1. trigonal YF$_{3}$ (space group P$\bar{3}$m1), at 12 gigapascals: DFT-PBEsol atomic volume 12.8 Å³/atom; vs experiment: YF3 (Pnma) at ambient pressure: volume = 11.96 Å³/atom (diffraction)
2. cubic Cu$_{2}$AuBi (space group F$\bar{4}$3m): WC average DOS within approximately ±0.2 eV of the Fermi level 0.471 states/eV per atom, mean carrier speed at the Fermi energy 7.333 10⁵ m/s